Computed values

[vdW-DF-cx] HgZn5S6 [P3m1]: me* = 0.15 m₀
[PBE+D3(BJ)] MoSeTe [P63mc], -1% biaxial strain in the (0001) plane: cell parameter a = 3.352 Å, lattice constant c = 13.23 Å, density = 7.806 g/cc, mean distance to the closest neighbouring atom = 2.590 Å, minimum distance from Te to its nearest neighbors = 2.707 Å, largest Te–ligand distance in the first coordination shell = 2.707 Å
[LDA] NbHfO4 [I41/amd]: ΔHf = -3.41 eV per atom
[HSE06@PBE] Cd2ZnCl6, sheet: calculated energy band gap = 5.31 eV
[r2SCAN+D3(BJ)] ruthenium tribromide [P63/mcm], +2.4% biaxial strain in the (0001) plane: cell parameter a = 6.609 Å, lattice constant c = 5.788 Å, density = 5.169 g/cc, mean distance to the closest neighbouring atom = 2.500 Å, minimum distance from Ru to its nearest neighbors = 2.500 Å, largest Ru–ligand distance in the first coordination shell = 2.500 Å; vs experiment: unstrained RuBr3 (P63/mcm): a = 6.487, c = 5.859 Å (293 K, diffraction); unstrained RuBr3 (hexagonal, P63/mcm): density 5.3 g/cm³
[r2SCAN] Sn2Sb2Se5 [Cm]: V/N = 28.8 Å3/atom
[PBE] SnZnO2, isolated sheet (remark: doubtful): IP = 4.15 eV
[PBEsol] Pb2ZrRuO6 [Fm-3m], on the lattice of Ba2ZrRuO6: density of states within about 0.2 eV of the Fermi energy = 0.298 states/eV per atom, near-EF spin polarization = -81.72 %, highest spin moment of any atom = 1.372 μB
[LAK] MnGa2O4 [Fd-3m], +3% uniaxial strain along [110]: highest spin moment of any atom = 4.457 μB; vs experiment: MnGa2O4 (spinel, Fd-3m): ordered moment 3.6 μB (for Mn, Mn2+ on tetrahedral A sites, neutron diffraction)
[PBE] Zr2PbBaO6 [Cmmm]: ΔHf = -2.88 eV per atom
[GFN1-xTB (tight binding)] B2PN [P-4m2]: directionally averaged hole effective mass (harmonic mean) = 0.401 m₀, GH = 190.8 GPa, Young's modulus E in the Hill approximation = 450.6 GPa, c11 = 512.4 GPa, c12 = 48.36 GPa
[PBE+U] Cu7InO4 [P2/m]: directionally averaged hole effective mass (harmonic mean) = 0.867 m₀
[HSE06@PBE] silver monoiodide [Fm-3m], +0.8% biaxial strain in the (001) plane: calculated energy band gap = 1.44 eV; vs experiment: unstrained AgI (wurtzite, P63mc): band gap 2.8 eV (300 K)
[SevenNet-0+D3(BJ) (machine-learned potential)] H12CuSiN2O6 [P-1]: ΔHf = -1.07 eV per atom
[LDA] PdGeAs [F-43m]: ΔHf = -0.22 eV per atom
[MACE-MPA-0 (machine-learned potential)] AuInSb2 [P3m1]: K0 = 45 GPa